{"formula": "HfNiSi", "sg": "#189", "xc": "r2SCAN", "shear elastic modulus [GPa]": 91, "E-modulus [GPa]": 235}
{"formula": "TiCuB", "sg": "#63", "xc": "r2SCAN", "D_calc [g/cc]": 6.27, "cohesion energy [eV/atom]": 5.56, "electronic DOS g(EF) [per eV per atom]": 0.333}
{"formula": "dysprosium niobate (DyNbO4)", "sg": "#88", "xc": "r2SCAN", "electronic contribution to the dielectric constant": 4.45, "minimum optical phonon frequency at q = 0 [cm-1]": 106, "frequency of the highest optical mode at the Γ point (LO–TO splitting included) [cm-1]": 828, "average polar-mode frequency ⟨ω⟩ [cm-1]": 179}
{"formula": "RbSn3Sb3", "sg": "#62", "xc": "HSE06", "heat of formation [eV/atom]": -0.20}
{"formula": "Al25Si4", "sg": "I-43m", "xc": "r2SCAN", "magnetic moment [μ_B/atom]": 0.00}
{"formula": "Ti6Si2B", "sg": "#189", "xc": "a calculation of the electrons' pair interaction (RPA screening on LDA's bands)", "electron-electron repulsion parameter μ": 0.23}
{"formula": "Hf4N5", "sg": "#87", "xc": "r2SCAN", "shear elastic modulus [GPa]": 150, "E-modulus [GPa]": 369}
{"formula": "WMoS4", "sg": "#51", "xc": "HSE06", "calculated Eg [eV]": 1.46, "experiment": "WMoS4 (alloy, P63/mmc): band gap 1.4 eV (photoluminescence at ambient conditions)"}
{"formula": "LiInGe3", "sg": "I-4", "xc": "r²SCAN+rVV10", "magnetic moment [μ_B/atom]": 0.00}
{"formula": "ZnSc6N4", "sg": "#139", "xc": "r2SCAN", "r2SCAN square-wire resistivity ρ (w = 8 nm, T = 300 K) [μΩ·cm]": 35.5}
{"formula": "Ca2ZrNbO6", "sg": "#14", "xc": "r²SCAN+rVV10", "magnetic moment [μ_B/atom]": 0.00}
{"formula": "TaNiGe", "sg": "#62", "case": "(210) facet, spin polarisation off", "xc": "r2SCAN", "γ_surf [J/m2]": 1.97}